Simulation summary

crystal & space group & theory & remark & result & measured \\
\hline
kosmochlor (NaCrSi₂O₆) & - & PBE & - & maximum atomic magnetic moment μ_max 2.36 μ_B; saturation magnetic polarisation Js 0.00 T; lowest energy among non-FM spin configurations, referenced to FM -2 meV per magnetic atom & ordered moment 2.3 μB (for Cr) \\
perovskite YTiO₃ & - & PBE & - & maximum atomic magnetic moment μ_max 0.63 μ_B; saturation magnetic polarisation Js 0.20 T; absolute spin polarisation at the Fermi level 100 %; lowest energy among non-FM spin configurations, referenced to FM 6 meV per magnetic atom & ordered moment 0.77 μB (powder, for Ti, low temperature, neutron diffraction), saturation moment per atom 0.16 μB (orthorhombic GdFeO3-type perovskite, single crystal, magnetometry) \\
RbFe(SeO₄)₂ & P321 & r2SCAN+U & the magnetic order is undecided & maximum atomic magnetic moment μ_max 4.06 μ_B; saturation magnetic polarisation Js 0.30 T; lowest energy among non-FM spin configurations, referenced to FM 0.0 meV per magnetic atom & - \\
CaEu3MgTe5 & R3m & r2SCAN & the magnetic order is undecided & maximum atomic magnetic moment μ_max 6.92 μ_B; saturation magnetic polarisation Js 0.74 T; absolute spin polarisation at the Fermi level 100 %; lowest energy among non-FM spin configurations, referenced to FM 1 meV per magnetic atom & - \\
FeGa3O6 & Cm & r2SCAN & - & maximum atomic magnetic moment μ_max 3.77 μ_B; saturation magnetic polarisation Js 0.00 T; lowest energy among non-FM spin configurations, referenced to FM -84.6 meV per magnetic atom & - \\
Mn₃Zn₂ & Cmcm & r2SCAN & - & maximum atomic magnetic moment μ_max 3.84 μ_B; saturation magnetic polarisation Js 0.00 T; absolute spin polarisation at the Fermi level 0.0 %; lowest energy among non-FM spin configurations, referenced to FM -65 meV per magnetic atom & - \\
Fe₃Ni₃Si₂ & R3m & r2SCAN & - & maximum atomic magnetic moment μ_max 2.97 μ_B; saturation magnetic polarisation Js 0.00 T; absolute spin polarisation at the Fermi level 0.0 %; lowest energy among non-FM spin configurations, referenced to FM -4 meV per magnetic atom & - \\
KCu₃O₄ & P4/mmm & r2SCAN+rVV10 & - & maximum atomic magnetic moment μ_max 0.53 μ_B; saturation magnetic polarisation Js 0.00 T; lowest energy among non-FM spin configurations, referenced to FM -99 meV per magnetic atom & - \\